[PBE] SrPbTiSnO6 [Pmmm], at 2.5 GPa: calculated smallest direct gap = 2.615 eV
[PW91] ordered Ge0.5Sn2.5N4 [No. 216] (remark: doubtful: the gap is so narrow that the bands may be crossed or inverted): calculated smallest direct gap = 0.105 eV
[GW (G0W0 from PBEsol)] SnGeSi4 [No. 44], +1.5% biaxial strain in the (001) plane: calculated smallest direct gap = 0.544 eV
[PBEsol] ordered Mg0.5Zn0.5O [No. 166], -0.5% uniaxial strain along [11-20]: calculated smallest direct gap = 2.182 eV [measured: Mg0.5Zn0.5O (alloy, P63mc): band gap 4.5 eV (film)]
[PBE0@PBE] BaBe3O4 [P-62c]: calculated smallest direct gap = 6.699 eV
[PBE+D3] Cd2ZnTe3 [No. 156]: calculated smallest direct gap = 0.676 eV
[r2SCAN0] B3Al2Sb5 [No. 119]: calculated smallest direct gap = 1.429 eV
[mBJ] ordered Hf0.25Zr0.75O2 [No. 21]: calculated smallest direct gap = 5.029 eV